DFT results

[PET-MAD-S 1.6 (machine-learned potential)] arsenopyrite-type FeAsSe: average volume per atom = 16 Å^3/atom
[LDA] CdSrO2 (space group R-3m): average volume per atom = 14 Å^3/atom
[HSE06] Zr2Cu4Se3S3 (space group Cm): average volume per atom = 20 Å^3/atom
[MS-B86bl] HfTi2AlB (space group P4/mmm): average volume per atom = 17 Å^3/atom
[PBEsol] InAl4P5 (space group Imm2): average volume per atom = 21 Å^3/atom
[optB88-vdW] PbSrP (space group P4/nmm): average volume per atom = 31 Å^3/atom
[PBEsol] Ca2YS3 (space group P-3m1), +1.5% uniaxial strain along [0001]: average volume per atom = 22 Å^3/atom
[PET-OMat-S (machine-learned potential)] SnRh3 (space group P6_3/mmc): average volume per atom = 16 Å^3/atom
[r2SCAN+D3(BJ)] SrCl2 (strontium chloride) (space group P-3m1): average volume per atom = 31 Å^3/atom; vs experiment: SrCl2 (Fm-3m): volume 28.23 Å³/atom (diffraction)
[PET-OMat-S (machine-learned potential)] In4N3P (space group P3m1): average volume per atom = 18 Å^3/atom
[vdW-DF-cx] SnPb4S4Se (space group R-3m), -1% (0001) biaxial strain: average volume per atom = 26 Å^3/atom
[r2SCAN] Cr5W (space group Cmmm) (remark: doubtful): average volume per atom = 13 Å^3/atom
[PBEsol] Lu3N2 (space group P-3m1): average volume per atom = 16 Å^3/atom
[PBEsol] ordered Si0.25Ge0.75 (space group R3m): average volume per atom = 22 Å^3/atom
[MS1] ordered Ti0.5Zr0.5Zn (space group P4/mmm): average volume per atom = 17 Å^3/atom
[r2SCAN+rVV10+SOC] Pb2BeMgAs4 (space group I-4): average volume per atom = 26 Å^3/atom